DFT results

[DFT (PBE)] SnGeSi2O8 (C2), -1% biaxial strain in the (010) plane: calculated direct band gap = 3.312 eV
[PET-OMAD-S (machine-learned potential)] rhombohedral ordered MgS0.5Se0.25Te0.25 (R3m, #160): atomic volume = 26 Å^3/atom
[PBE+D3] pyrite-type magnesium ditelluride (Pa-3, #205), (111) in-plane biaxial strain of +3% (remark: doubtful): hole effective mass (harmonic mean over directions) = 0.526 mₑ
[PET-OMat-S (machine-learned potential)] monoclinic PtPdGeSi (Pm, #6) (remark: without LO-TO splitting): top zone-centre optical mode = 367 1/cm
[DFT (PBE)] beta1-divanadium hydride, (001) in-plane biaxial strain of +3%: D(E) averaged from about 0.2 eV below to about 0.2 eV above E_F = 0.716 states/eV per atom, average Fermi velocity = 3.356 10⁵ m/s, total energy per atom referenced to zero strain = 13.77 meV per atom, average in-plane normal stress (+ tensile, − compressive) = 7.983 GPa
[DFT (PBEsol)] CuCl, sheet (remark: without LO-TO splitting): top zone-centre optical mode = 230 1/cm
[MS2] rhombohedral TiScO3 (R3c, #161): magnetization M = 0.2 μB per atom
[DFT (LDA)] tetragonal GeO2 (germanium oxide) (P4_12_12, #92): calculated density = 4.200 g cm⁻³, average nearest-neighbor distance ⟨d_NN⟩ = 1.741 Å, cell length a = 4.842 Å, unit-cell edge length c = 7.059 Å, average Ge-site bond length (4 nearest neighbors) = 1.742 Å; vs lab value: a = 4.99, c = 7.06 Å (α-cristobalite type); GeO2 (phase not stated): density 4.228 g/cm³ (298 K)
[PW91] trigonal Hg3S2Se (P3m1, #156) (remark: doubtful): Hill-averaged shear modulus G_H = 14.19 GPa, Young's modulus (Voigt–Reuss–Hill average) = 38.72 GPa, C11 = 71.55 GPa, C12 = 38.08 GPa, C13 = 32.86 GPa, C33 = 79.18 GPa
[hybrid DFT (HSE06)] tetragonal Pb3ZrTi2O9 (P4mm, #99): calculated direct band gap = 3.339 eV
[DFT (PBEsol)] trigonal ordered MgS0.875Se0.125 (P3m1, #156), uniaxial strain ∥ [0001]: -1%: calculated energy gap = 2.7 eV
[AM05] rhombohedral ScCdInO4 (R3m, #160), (0001) in-plane biaxial strain of +0.8%: atomic volume = 14 Å^3/atom
[PBE+D3(BJ)] trigonal S (sulphur) (P3_121, #152), (0001) in-plane biaxial strain of +0.75%: atomic volume = 24 Å^3/atom; vs lab value: unstrained S (Fddd): volume 26.15 Å³/atom (293 K, diffraction)
[WC] trigonal Sc2InN3 (P-3m1, #164): electron band mass = 0.51 mₑ
[DFT (PBE)] monoclinic ordered Ge0.8125Sn0.1875 (Cm, #8): calculated density = 5.156 g cm⁻³, average nearest-neighbor distance ⟨d_NN⟩ = 2.528 Å, cell length a = 27.53 Å, cell parameter along the b axis = 4.200 Å, unit-cell edge length c = 7.272 Å, conventional unit cell angle β = 95.08 deg
[DFT (PBE)] Fe2Co3Ni2 (I4mm), +1.2% uniaxial strain along [110]: calculated energy gap = 0.0 eV